Calculated properties

According to r2SCAN, mercury aluminum oxide (HgAlO2) (R-3m) has a D_calc of 9.268 g/cc, a mean nearest-neighbour (NN) spacing of 2.145 Å, a lattice parameter along the a axis of 2.882 Å, a lattice parameter c of 19.40 Å and a Hg-site bond length averaged over the 12 nearest neighbours of 2.850 Å. According to PBE, L12 InNi3 has a D_calc of 9.201 g/cc, a mean nearest-neighbour (NN) spacing of 2.648 Å, a lattice parameter along the a axis of 3.744 Å and a Ni-site bond length averaged over the 12 nearest neighbours of 2.648 Å. In the lab, it shows a = 3.75 Å (powder). At the PBEsol level, HfSiO4 (P21) shows a D_calc of 7.371 g/cc, a mean nearest-neighbour (NN) spacing of 1.778 Å, a lattice parameter along the a axis of 4.573 Å, a b lattice parameter of 5.040 Å, a lattice parameter c of 5.293 Å and a conventional unit-cell parameter β of 91.96 deg. Experimentally, HfSiO4 (hafnon, zircon type, I41/amd) has a density of 7 g/cm³. At the PBEsol level, lead strontium titanium oxide (PbSrTi2O6) (P4/mmm) shows a D_calc of 6.763 g/cc, a mean nearest-neighbour (NN) spacing of 2.115 Å, a lattice parameter along the a axis of 5.527 Å, a lattice parameter c of 3.911 Å and a Pb-site bond length averaged over the 12 nearest neighbours of 2.775 Å.